When EuSrSiGe3 [Imm2] is calculated with r²SCAN, the net spin moment is 1.1 Bohr magnetons per atom.

We ran HSE06@PBE on the (11-20) surface of PbCdSeTe [R3m] (8.7 Å film) and found that its electron affinity is 3.2 eV.

When Al4GaInN6 [Cm] is calculated with PET-MAD-S 1.6 (machine-learned potential), the bulk modulus B is 190 GPa.

We ran PBE0@PBE on a sheet of monoclinic InSe [C2/m] (3 layers) and found that its calculated band gap is 2.6 eV. As measured, InSe (layered, R3m) has a band gap of 1.25 eV (few layers, 300 K, photocurrent spectroscopy).

We ran r²SCAN on a (10-10)-oriented film of MoC (molybdenum monocarbide) (thickness ≈ 10 Å) and found that its calculated band gap is 0.0 eV.

When a neutral Al-on-Pt antisite (site 4 of 4) in Pt10GaAlP2 [Pmmm] (28-atom cell) is calculated with PBE, the density of states N(E) averaged over approximately E_F ± 0.4 eV is 0.326 states/eV per atom.

We ran PET-OMat-S (machine-learned potential) on Ni2Co2Fe [I4/mmm] and found that its Hill shear modulus is 65.78 GPa, its VRH Young's modulus is 175.6 GPa, its elastic tensor component C11 is 322.5 GPa, its elastic tensor component C12 is 75.64 GPa, its elastic tensor component C13 is 138.2 GPa and its elastic tensor component C33 is 245.5 GPa.

When a neutral magnesium vacancy defect (Vac(Mg)) (site 2 of 2) in TiMg2GeO6 [R3] (calculated in a cell of 40 atoms) is calculated with optB86b-vdW, the calculated largest eigenvalue gap in the neighborhood of the Fermi level is 2.922 eV and the calculated HOMO-LUMO gap is 0.100 eV.